Simulation summary

[PBEsol] CGe2Pb2Ta in I-4m2: ΔH_f = 0.99 eV per atom
[SevenNet-l3i5+D3(BJ) (machine-learned potential)] GeSbTe3 in R-3: ΔH_f = -0.10 eV per atom
[HSE06] Al4Ir5W in P4/mmm: ΔH_f = -0.98 eV per atom
[mBEEF] C2CuNa in P4/mmm: ΔH_f = 0.23 eV per atom
[r2SCAN] CLaRu2Zn2 in P4/mmm: ΔH_f = -0.35 eV per atom
[r2SCAN+D3(BJ)] Hf2N2TaTi in Amm2: ΔH_f = -1.32 eV per atom
[PBEsol] Al3CuIr2Y3 in P-62m: ΔH_f = -0.73 eV per atom
[PET-OMAD-S (machine-learned potential)] Ta2Te in P4/nmm (remark: doubtful: it includes the strain energy of another functional's geometry): ΔH_f = -0.23 eV per atom
[LDA] NbCo5 in Cmmm (remark: doubtful: it includes the strain energy of another functional's geometry): ΔH_f = -0.05 eV per atom
[HSE06] Pt2Ta5V in P-4m2 (remark: doubtful: it includes the strain energy of another functional's geometry): ΔH_f = -0.54 eV per atom
[PBEsol] AgBiSn in F-43m: ΔH_f = 0.03 eV per atom
[SevenNet-l3i5 (machine-learned potential)] Fe6Pb5Sn in Imm2: ΔH_f = 0.27 eV per atom
[PBEsol] AgMn2Te4Tl in I-42m: ΔH_f = -0.01 eV per atom
[PET-MAD-S 1.6 (machine-learned potential)] Rb2Ag2TiSe4 in C222: ΔH_f = -1.09 eV per atom
[r2SCAN] Br6Ge2KTl in R3: ΔH_f = -1.06 eV per atom
[SCAN] KSe2Ta in P-6m2 (remark: doubtful: it includes the strain energy of another functional's geometry): ΔH_f = -1.01 eV per atom
[r2SCAN] cubic titanium disulphide in Fd-3m: ΔH_f = -1.51 eV per atom [lab value: TiS2 (P-3m1): formation enthalpy -426.9 kJ/mol (powder, combustion calorimetry)]
[r2SCAN] Au3Se2TaTe2 in Cmm2: ΔH_f = -0.32 eV per atom
[OFR2] Au3Ca6Pd2Sb in Immm: ΔH_f = -0.75 eV per atom
[MACE-MPA-0 (machine-learned potential)] Ge2Mo3SiTi3 in P-62m: ΔH_f = -0.59 eV per atom
[HSE06] Al3RuSc3Sn2 in P-62m (remark: doubtful: it includes the strain energy of another functional's geometry): ΔH_f = -0.74 eV per atom
[PET-OMAD-S (machine-learned potential)] Mg2Pd3Sn2 in R3m: ΔH_f = -0.67 eV per atom
[PBEsol] Ga2LaSb in P4/mmm: ΔH_f = -0.62 eV per atom
[vdW-DF3-opt1] AsISrZn in R-3m: ΔH_f = -1.16 eV per atom